{"compound": "C1 Si3 Y5", "space_group": "P63/mcm, hexagonal", "system": "uniaxial strain ε = +3.6% along [1-100]", "method": "PBE", "volume [Å³ per atom]": 22.5}
{"compound": "Pd2Au", "space_group": "Immm", "system": "+4.5% shear strain between [100] and [010]", "method": "PBEsol", "computed band gap [eV]": 0.00}
{"compound": "Ta6PbSn", "space_group": "Pm-3", "method": "PBE", "density [g/cm³]": 15.32, "mean distance to the nearest neighbour [Å]": 2.735, "lattice constant a [Å]": 5.348, "mean distance from the Ta site to its 14 nearest neighbours [Å]": 3.108}
{"compound": "Mg1 O2 Zn1", "space_group": "P3m1, trigonal", "system": "biaxially strained by +2% in the (0001) plane, cell otherwise fixed", "method": "PBEsol", "electron effective mass [electron masses]": 0.25}
{"compound": "Nb1 O4 V1", "space_group": "P-421m, tetragonal", "system": "constrained to the TaNbO4 lattice", "method": "PBE", "magnetic moment [μB per atom]": 0.33}
{"compound": "Ce2 Ni1 Si3", "space_group": "P-6m2, hexagonal", "system": "uniaxial strain ε = +1.5% along [11-20]", "method": "PBEsol", "lattice constant c [Å]": 7.854, "density [g/cm³]": 6.304, "mean distance to the nearest neighbour [Å]": 2.540, "shortest distance from Ce to its first shell of neighbours [Å]": 2.963, "longest distance from Ce to its first shell of neighbours [Å]": 3.111, "mean transverse strain [%]": -0.504}
{"compound": "Na3AsP2H18", "space_group": "P-3m1", "system": "+0.75% biaxial strain in the (10-10) plane", "method": "HSE06", "computed band gap [eV]": 0.92}
{"compound": "S6 Sn2 Zr1", "system": "2D form", "method": "HSE06", "computed band gap [eV]": 1.84}
{"compound": "Ag1 Bi1 P2 Te6", "system": "2D form", "method": "PET-OMAD-S (machine-learned potential)", "remark": "without LO-TO splitting", "highest zone-center phonon [cm⁻¹]": 376}
{"compound": "Ca2AuAs", "space_group": "Fm-3m", "system": "+3% biaxial strain in the (110) plane", "method": "PBEsol", "remark": "without LO-TO splitting", "highest zone-center phonon [cm⁻¹]": 196}
{"compound": "Cd1 Hg1 Se2", "space_group": "R3m, rhombohedral", "system": "under biaxial strain of -1% in the (0001) plane", "method": "PBE+D3(BJ)", "energy relative to the unstrained cell [meV/atom]": 1.543, "mean in-plane stress, positive in tension [GPa]": -0.790}
{"compound": "O4 Si1 Sn1", "space_group": "Cmmm, orthorhombic", "method": "BLYP", "computed band gap [eV]": 1.03}
{"compound": "Al1 In1 N2", "space_group": "P3m1, trigonal", "method": "PET-OMat-S (machine-learned potential)", "formation energy [eV per atom]": -0.60}
{"compound": "S1 Se1 W1", "system": "2D form, uniaxial strain εxx = +1%, x ∥ shortest lattice vector", "method": "GFN1-xTB (tight binding)", "electron effective mass [electron masses]": 0.42}
{"compound": "Al3 Sb3 Zr10", "space_group": "P-62m, hexagonal", "method": "SevenNet-0 (machine-learned potential)", "formation energy [eV per atom]": -0.58}
{"compound": "Cs1 H2 Rb1", "space_group": "P4/mmm, tetragonal", "method": "r²SCAN", "formation energy [eV per atom]": -0.25}
{"compound": "In1 N2 Sc1", "space_group": "P3m1, trigonal", "system": "under biaxial strain of -1.5% in the (0001) plane", "method": "r²SCAN", "energy relative to the unstrained cell [meV/atom]": 5.004, "mean in-plane stress, positive in tension [GPa]": -3.505}
{"compound": "K2 O1 Se1", "space_group": "P63mc, hexagonal", "system": "uniaxial strain ε = +1.6% along [0001]", "method": "LDA", "computed smallest direct gap [eV]": 0.717}
{"compound": "C14 Laves phase NbFe2", "space_group": "P63/mmc, hexagonal", "system": "under biaxial strain of -3% in the (0001) plane", "method": "TPSS", "remark": "doubtful", "magnetic moment [μB per atom]": 0.18}
{"compound": "Fe2BiAsO6", "space_group": "R3", "method": "PBEsol", "magnetic moment [μB per atom]": 0.60}
{"compound": "Ge1 Mg1 O3", "space_group": "R32, rhombohedral", "system": "P = 8 GPa", "method": "PBE", "volume [Å³ per atom]": 9.6, "measured": "Ge1 Mg1 O3 (C2/c) at ambient pressure: volume 10.88 Å³/atom (293 K, diffraction)"}
{"compound": "B2 NbRu", "space_group": "Pm-3m, cubic", "method": "revTPSS", "density of states within about 0.2 eV of the Fermi level [states/eV per atom]": 1.527, "mean Fermi velocity [10⁵ m/s]": 3.401}
{"compound": "Mo1 Se4 W1", "space_group": "P-3m1, trigonal", "method": "rev-vdW-DF2", "formation energy [eV per atom]": -0.62}
{"compound": "fcc Ag", "method": "PBE", "mean Fermi velocity [10⁵ m/s]": 13.93, "shear modulus (Hill average) [GPa]": 27.40, "Young's modulus (Hill average) [GPa]": 74.69, "elastic constant C11 [GPa]": 110.5, "elastic constant C12 [GPa]": 80.88, "elastic constant C44 [GPa]": 41.38, "measured": "shear modulus 30.3 GPa (fcc), Young's modulus 83 GPa (bulk reference value), C11 122 GPa (cubic, single crystal, 298 K, adiabatic), C12 89.4 GPa (single crystal), C44 46 GPa (cubic, single crystal, 298 K)"}
{"compound": "AuHgPb8", "space_group": "C222", "system": "+3% biaxial strain in the (010) plane", "method": "LAK", "density of states at the Fermi level [states/eV per atom]": 0.465}
{"compound": "C5 Si3 Ta3", "space_group": "Cm, monoclinic", "system": "under biaxial strain of +1% in the (001) plane", "method": "PBEsol", "computed band gap [eV]": 0.00}
{"compound": "Ge1 Pt4 Si1", "space_group": "C2/m, monoclinic", "system": "P = 3 GPa", "method": "WC", "density of states within about 0.2 eV of the Fermi level [states/eV per atom]": 0.247}
{"compound": "Nb1 W6", "space_group": "C2/m, monoclinic", "method": "PET-OMAD-S (machine-learned potential)", "shear modulus (Hill average) [GPa]": 107.1, "Young's modulus (Hill average) [GPa]": 284.1}
{"compound": "Cd3 S1 Se1 Te1", "space_group": "P3m1, trigonal", "system": "under biaxial strain of -1.5% in the (0001) plane", "method": "PBEsol0", "computed smallest direct gap [eV]": 1.089}
{"compound": "L11 PdPt", "method": "PET-OMat-S (machine-learned potential)", "formation energy [eV per atom]": -0.05}
{"compound": "BaSrHf2O6", "space_group": "R3m", "method": "PBE", "remark": "doubtful", "hole mass (harmonic mean over directions) [m_e]": 1.261}
{"compound": "Al1 Cu2 Rh1", "space_group": "P4/mmm, tetragonal", "method": "PBE", "density [g/cm³]": 8.196, "mean distance to the nearest neighbour [Å]": 2.561, "lattice constant a [Å]": 3.622, "lattice constant c [Å]": 3.969, "mean distance from the Rh site to its 12 nearest neighbours [Å]": 2.645}